compound & symmetry & case & theory & result & experiment \\
\hline
Mn & Im-3m & - & PBE & bulk modulus B 272 GPa & Mn (I-43m): bulk modulus = 131 GPa (powder, X-ray diffraction in a diamond anvil cell to 42 GPa) \\
La2Ru3Fe3Si4 & P2/m & -1.5% axial strain along [010] at fixed cross-section & PBEsol & mean NN distance 2.463 Å; shortest La nearest-neighbour distance 3.128 Å; longest La–X distance (X = first-shell neighbor) 3.572 Å & - \\
HfGeSi2O8 & Pmm2 & - & rVV10 & ΔHf -2.37 eV per atom & - \\
InGaPAs & P3m1 & ε_[0001] = -3%, uniaxial & PBE+D3(BJ) & lowest optical-branch frequency at the BZ center (negative for an imaginary mode) 45.31 cm^-1 & - \\
Co2GeSi & P21 & - & PBE & shortest Co nearest-neighbour distance 2.292 Å; longest Co–X distance (X = first-shell neighbor) 2.910 Å & - \\
Mn3Pd4O6F6 & I-43m & - & PBE+U & unit-cell edge length a 8.365 Å & - \\
Mo3ReS8 & P-6m2 & at a pressure of 1.5 GPa & rev-vdW-DF2 & density of states within about 0.4 eV of the Fermi energy 0.247 states/eV per atom & - \\
Ba3ZrHf2O9 & P4/mmm & - & PBE & crystal density 7.477 g/cm^3; mean NN distance 2.272 Å; unit-cell edge length a 4.204 Å; c-axis lattice parameter 12.62 Å; mean distance d_avg of the 5 nearest atoms from the Hf site 2.099 Å & - \\